First-principles data

## LiNbO3-type LiO3Ta, single point on the r2SCAN geometry
G0W0@HSE06 results
calculated bandgap energy: 6.27 eV
experiment: band gap = 4.7 eV

## Tl2O3 (Ia-3)
r2SCAN0 results
calculated bandgap energy: 1.23 eV
experiment: band gap = 1.4 eV (degenerate n-type)

## chalcopyrite AgAlSe2, single point on the r2SCAN geometry
PBEsol-1/2 results
calculated bandgap energy: 2.68 eV
experiment: band gap = 2.7 eV (powder, diffuse reflectance)

## monoclinic B4C (Cm)
revPBE results
calculated bandgap energy: 2.90 eV
experiment: B4C (R-3m): band gap = 2.09 eV (optical measurements)

## marcasite-type As2Os
r2SCAN+rVV10, corrected for spin-orbit coupling results
calculated bandgap energy: 0.77 eV
experiment: optical gap = 0.9 eV (298 K, diffuse reflectance)

## tetragonal BiIO (P4/nmm), lattice parameters and atomic positions from r2SCAN+rVV10
QSGW with the vertex results
calculated bandgap energy: 2.69 eV
experiment: band gap = 1.89 eV (298 K, indirect, optical absorption)

## RbOs2O6 (Fd-3m)
r2SCAN+D3 results
calculated bandgap energy: 0.00 eV
experiment: band gap = 0 eV (a metal, no gap)

## α-MgH2 (P42/mnm), on the r2SCAN structure
r2SCAN0 results
calculated bandgap energy: 6.00 eV